{"formula": "Cu2O(SO4)", "sg": "C2/m", "xc": "PBE+D3", "Cu spin moment [μB]": 0.51, "experiment": "ordered moment 0.86 μB (monoclinic dolerophanite, for Cu, 1.5 K, neutron powder diffraction)"}